DFT results

In experiments on Na2PtC2 (P-3m1), a = 4.503, c = 5.205 Å (powder).
Q: What does r2SCAN meta-GGA give for Na2PtC2 (P-3m1)?
A: The lattice constant a is 4.480 Å and the lattice constant c is 5.186 Å.

Task: estimate the DFT (PBE) result for BaSrAl4Ga4 (C2/m) (remark: doubtful).
Answer: energy of mixing from BaSrGa8 and BaSrAl8 in the C2/m structure -25.77 meV/atom

Q: What does BLYP give for PdNi2(100) surface (Immm) (6.6 Å thick)?
A: The density of states within about 0.2 eV of the Fermi level is 1.868 states/eV per atom, the spin polarisation near the Fermi level is -77.96 % and the largest spin moment on one atom is 0.854 μB.

Q: What does DFT (PBE) give for FeNiSi4 (R-3m)?
A: The lattice constant a is 3.816 Å, the lattice constant c is 18.79 Å, the density is 4.769 g/cm³, the mean distance to the nearest neighbour is 2.323 Å and the shortest distance between two atoms is 2.310 Å.